DFT results

[HSE06] MoP2 [C2/m], +2.4% uniaxial strain along [001]: mean density of states in a window of roughly ±0.2 eV centred on EF = 0.126 states/eV per atom, energy relative to the unstrained structure = 8.179 meV per atom, stress along the uniaxial loading direction (positive for tension) = 8.208 GPa
[PET-OMat-S+D3(BJ) (machine-learned potential)] ScCl₃ [P2₁/c, No. 14], under an applied pressure of 8 GPa: V/N = 19 Å3/atom; vs expt.: ScCl3 (R-3) at ambient pressure: volume = 26.11 Å³/atom (293 K, diffraction)
[HSE12] rock salt CaO [Fm3̄m, No. 225], -3.6% biaxial strain in (110), no Poisson relaxation: computed bandgap = 5.7 eV; vs expt.: unstrained CaO (rocksalt, Fm-3m): band gap = 6.9 eV
[rev-vdW-DF2] PdNb₂ [Fmmm, No. 69]: ΔEf = -0.2 eV per atom
[TPSS] HfTiF6 [Fm-3m]: mean density of states in a window of roughly ±0.2 eV centred on EF = 0.752 states/eV per atom, degree of spin polarisation around EF = 100 %, maximum atom-resolved spin moment = 1.593 μ_B
[r2SCAN] AlPt₂Ca₂ [Immm, No. 71], [001] axis strained uniaxially by +0.75%: V/N = 21 Å3/atom
[PBEsol] UCo2 [Fd-3m]: length of lattice vector a = 6.815 Å, crystal density = 14.94 g/cm3, average nearest-neighbor distance ⟨dNN⟩ = 2.548 Å; vs expt.: a = 6.992 Å (C15, X-ray diffraction), density = 13.83 g/cm³ (C15)
[HSE06] Sn₂Pd₇InAu₂ [Cm, No. 8], under an applied pressure of 5 GPa: computed bandgap = 0.0 eV
[BEEF-vdW] PtPdMo [Cmmm, No. 65]: V/N = 16 Å3/atom
[GFN1-xTB (tight binding)] TaW3S4Se4 [Imm2]: mean density of states in a window of roughly ±0.4 eV centred on EF = 0.353 states/eV per atom
[r2SCAN] Sn₂GaAlSr₂H₂ [P3m1, No. 156], using the Ba₂AlGaSn₂H₂ cell parameters: average nearest-neighbor distance ⟨dNN⟩ = 2.223 Å, ⟨d⟩ from the Sr site to its 3 NNs = 2.688 Å
[r2SCAN] SnAl₃IrY₃Ge [P6̄, No. 174], [112̄0] axis strained uniaxially by +0.75%: length of lattice vector a = 7.118 Å, cell length c = 4.254 Å, crystal density = 6.477 g/cm3, average nearest-neighbor distance ⟨dNN⟩ = 2.772 Å, minimum distance from Ge to its nearest neighbors = 2.822 Å, longest center-to-vertex distance in the Ge coordination polyhedron = 2.994 Å
[PBEsol] InBi2 [P6/mmm], +1.6% uniaxial strain along [1-100]: V/N = 30 Å3/atom
[HSE06] Nb5Si3 [I4/mcm], -3.6% biaxial strain in the (110) plane, other dimensions held: computed bandgap = 0.0 eV; vs expt.: unstrained Nb5Si3 (I4/mcm): band gap = 0 eV (metallic, no gap)
[PBEsol] AgPd₂Cr [P4/mmm, No. 123], under an applied pressure of 16 GPa: mean density of states in a window of roughly ±0.2 eV centred on EF = 0.754 states/eV per atom, mean Fermi velocity ⟨vF⟩ = 3.068 10⁵ m/s, degree of spin polarisation around EF = 81.22 %, maximum atom-resolved spin moment = 3.084 μ_B
[SCAN+rVV10] YAu [Cmcm]: computed bandgap = 0.0 eV
[HSE06] RbMgCuTe2 [I-4m2], +2% uniaxial strain along [110]: computed minimum direct band gap = 2.584 eV, energy relative to the unstrained structure = 0.826 meV per atom, stress along the uniaxial loading direction (positive for tension) = 0.481 GPa
[revTPSS] NiZn2Al [P63/mmc]: mean density of states in a window of roughly ±0.2 eV centred on EF = 0.256 states/eV per atom
[MACE-MPA-0 (machine-learned potential)] PtBa₄SeI₂ [P2/m, No. 10]: ΔEf = -1.5 eV per atom
[HSE06+D3] C₁₀H₈ [P2₁/c, No. 14], under an applied pressure of 1 GPa: length of lattice vector a = 7.643 Å, unit-cell parameter b = 5.798 Å, cell length c = 7.869 Å, crystal density = 1.338 g/cm3, average nearest-neighbor distance ⟨dNN⟩ = 1.119 Å, minimum distance from H to its nearest neighbors = 1.082 Å; vs expt.: C10H8 (P21/c): a = 5.708, b = 9.068, c = 14.421 Å (single crystal, 173 K, single-crystal X-ray diffraction, on the paper's own axes)
[HSE06] NiGe [P2₁3, No. 198] (remark: doubtful: it includes the strain energy of another functional's geometry): ΔEf = -0.2 eV per atom
[EAM (force field)] PtCu₅TaTi [Pmm2, No. 25], under biaxial strain of -1.2% in the (001) plane: V/N = 13 Å3/atom
[HSE06] YHfNO2 [I212121], at 10 GPa: length of lattice vector a = 5.566 Å, unit-cell parameter b = 5.639 Å, cell length c = 7.848 Å, crystal density = 8.450 g/cm3, average nearest-neighbor distance ⟨dNN⟩ = 2.095 Å, minimum distance from Y to its nearest neighbors = 2.223 Å
[PBEsol] SiO2 [P1] (remark: doubtful: it relaxed to a cell whose proportions differ from the given one's by over 8%): V/N = 17 Å3/atom; vs expt.: volume = 14.74 Å³/atom (diffraction)
[LDA (VWN)] Be₂SnCdTe₄ [C2, No. 5]: computed bandgap = 0.3 eV
[vdW-DF2] HfSiC₂ [P4̄m2, No. 115]: V/N = 14 Å3/atom
[PBEsol] Lu₂Se₃ [R3̄, No. 148]: orientationally averaged effective hole mass (harmonic average) = 0.343 m0
[LDA] VBaS₃ [Pm3̄m, No. 221], under an applied pressure of 4 GPa (remark: doubtful): net magnetization = 0.1 Bohr magnetons per atom
[PBEsol] Al₄Cu₅Pt [P3m1, No. 156], under biaxial strain of -1.2% in the (0001) plane (remark: doubtful): mean density of states in a window of roughly ±0.2 eV centred on EF = 0.295 states/eV per atom
[PBEsol+SOC] Cu₃Ni₄Co [P2/m, No. 10], under biaxial strain of +2% in the (001) plane: mean density of states in a window of roughly ±0.2 eV centred on EF = 1.165 states/eV per atom, maximum atom-resolved spin moment = 1.713 μ_B, maximum magnitude of the site-projected orbital moment = 0.093 μ_B
[optPBE-vdW] In₂Cu₂NiAuZr₂ [P4̄m2, No. 115]: V/N = 17 Å3/atom
[MACE-MPA-0 (machine-learned potential)] In₄AuCoSr₂ [Amm2, No. 38]: shear modulus (VRH average) = 22.24 GPa, modulus of elasticity (Hill average) = 57.29 GPa, ν (Hill average) = 0.288, longitudinal wave velocity of the polycrystalline aggregate = 3.192 km s⁻¹, polycrystalline transverse sound velocity = 1.742 km s⁻¹, Debye temperature ΘD from the average sound velocity = 197.3 K